Computed values

Task: estimate the N12 result for B4ReU (Cmmm, orthorhombic) (remark: doubtful: it includes the strain energy of another functional's geometry).
Answer: E_form -0.71 eV/atom

Task: estimate the rMS-RPBEl result for Al2BaGa2Sr (P4mm, tetragonal).
Answer: DOS within ~0.4 eV of EF 0.309 states/eV per atom

Q: What does DFT (LDA) give for BeHg3Te4 (Amm2, orthorhombic) (remark: doubtful: the k-points may have missed a band edge, or a crossing of bands)?
A: The calculated largest spacing between adjacent energy levels near the Fermi level is 0.202 eV and the calculated HOMO-LUMO gap is 0.202 eV.

Task: estimate the HSE06+D3(BJ) result for Se-site Cl (Cl_Se) in a sheet of Pd2SSeTe2 (1 in 4) (remark: doubtful: it includes the strain energy of another functional's geometry).
Answer: energy of substitution 0.00 eV

Task: estimate the DFT-PBEsol result for AlBi4Ga3O12 (P2, monoclinic).
Answer: directionally averaged hole effective mass (harmonic mean) 1.340 m₀ and ΔH_mix relative to BiGaO3 (Pcca) and BiAlO3 (Pcca) 1.581 meV atom⁻¹

Q: What does DFT-HSE06 give for the (11-20) surface of IrCo4Ni3 (P3m1) (3.8 Å film) (remark: doubtful: it includes the strain energy of another functional's geometry)?
A: The surface energy σ is 2.06 J/m2.

Task: estimate the DFT-PBEsol result for Ba2O7Ta2 (C2/m, monoclinic).
Answer: CBM effective mass 0.53 m₀

Task: estimate the PBE0 result for Co substituting for Ag (site 2 of 2) in Ag3PS4 (Pmn21) (1 in 12).
Answer: calculated largest spacing between adjacent energy levels near the Fermi level 2.386 eV, calculated HOMO-LUMO gap 2.386 eV, total spin moment per cell 2 Bohr magnetons and maximum local spin moment 1.903 Bohr magnetons
Measurements on undoped Ag3PS4 (Pmn21) find a band gap of 2.43 eV (powder, diffuse reflectance).

Q: What does DFT-PBEsol give for CdCs2K2P2 (11-20) (R-3m, rhombohedral) (11.5 Å film)?
A: The surface energy σ is 0.25 J/m2.

Q: What does DFT-r2SCAN give for Na2AgAsS4 (I-4)?
A: The cell volume per atom is 23.1 Å³ per atom.

Task: estimate the DFT-HSE06 result for Pt-site Zn (Zn_Pt) (site 1 of 3) in CuLa2Pt4Si3 (C222, orthorhombic) (1 in 12).
Answer: energy of substitution 1.33 eV

Task: estimate the HSE12 result for Br6CuPd (C2/m, monoclinic).
Answer: maximum local spin moment 0.609 Bohr magnetons

Task: estimate the DFT-PBEsol result for the (0001) surface of TaZn3 (P63/mmc) (6.7 Å film).
Answer: work function 4.39 eV

Task: estimate the DFT-r2SCAN result for ordered Ta0.5Nb0.5Co (P2_1/m, monoclinic).
Answer: DOS within ~0.2 eV of EF 0.515 states/eV per atom

Q: What does vdW-DF3-opt1 give for CdMgSSe (110) (P4/mmm, tetragonal) (16.3 Å film)?
A: The DOS within ~0.2 eV of EF is 0.102 states/eV per atom.

Q: What does DFT-r2SCAN give for Au3LaPt (Imm2, orthorhombic)?
A: The bulk modulus is 116 GPa.

Task: estimate the r²SCAN+SOC result for Mo2N4TiV (P3m1, trigonal) (remark: doubtful: it includes the strain energy of another functional's geometry).
Answer: E_form -0.97 eV/atom

Q: What does DFT (LDA) give for a film with its surfaces parallel to the (001) planes of Cr2O6Te (about 9 Å thick, with S for the outermost O)?
A: The maximum local spin moment is 2.631 Bohr magnetons.

Q: What does PBEsol+DMFT give for NiTeBr (P-1)?
A: The largest screened d-shell local moment in the paramagnetic phase is 0.191 Bohr magnetons, the maximum equal-time d-shell moment is 1.015 Bohr magnetons and the quasiparticle mass renormalisation is 1.352.

Q: What does DFT (LDA) give for Cl substituting for S in In6Se5S (P3m1) (1 in 4) (remark: doubtful)?
A: The total spin moment per cell is 0.433 Bohr magnetons and the maximum local spin moment is 0.038 Bohr magnetons.

Q: What does DFT-r2SCAN give for Ge4NiRu3Sr2 (C222, orthorhombic)?
A: The calculated energy band gap is 0.00 eV.

Q: What does mBEEF give for a neutral Ir vacancy in Ti2Ir2In (P4/mbm) (40-atom cell)?
A: The DOS within ~0.4 eV of EF is 0.624 states/eV per atom.

Task: estimate the DFT-PBEsol result for CsTe2Ti (C2/c, monoclinic).
Answer: cell volume per atom 39.7 Å³ per atom

Q: What does DFT-PBEsol give for Co3Ru (11-20) (P-6m2, hexagonal) (7.7 Å film)?
A: The work function is 4.52 eV.

Q: What does DFT-HSE06 give for CdK2S4Sn (001) (I-42m, tetragonal) (6.7 Å film)?
A: The surface energy σ is 0.66 J/m2.

Task: estimate the DFT-r2SCAN result for Mn4Nb5W (110) (P4/mmm, tetragonal) (8.7 Å film).
Answer: net spin moment 0.57 μB/atom

Task: estimate the r²SCAN+SOC result for Ge substituting for As (next to 4 In) in In3Ga2As2Sb3 (C2) (1 in 6) (remark: doubtful: it includes the strain energy of another functional's geometry).
Answer: energy of substitution 1.15 eV

Q: What does DFT-PBEsol give for Mo-site vanadium in Bi2MoO6 (P4_2/mnm, tetragonal) (1 in 4)?
A: The energy of substitution is 0.47 eV.

Task: estimate the DFT-r2SCAN result for CuMn2GeO6 (R3).
Answer: E_form -1.72 eV/atom

Q: What does DFT (LDA) give for As2Cl2Hg3 (P-1, triclinic)?
A: The calculated largest spacing between adjacent energy levels near the Fermi level is 0.722 eV and the calculated HOMO-LUMO gap is 0.722 eV.

Q: What does PET-MAD-S 1.6 (machine-learned potential) give for Br2HK (100) (I4/mcm, tetragonal) (7.3 Å film)?
A: The surface energy σ is 0.11 J/m2.

Q: What does DFT-HSE06 give for a neutral Pd vacancy (V_Pd) in Au6Pd (P4/mmm, tetragonal) (28-atom cell, Au-rich) (remark: doubtful: it includes the strain energy of another functional's geometry)?
A: The formation energy is 1.16 eV.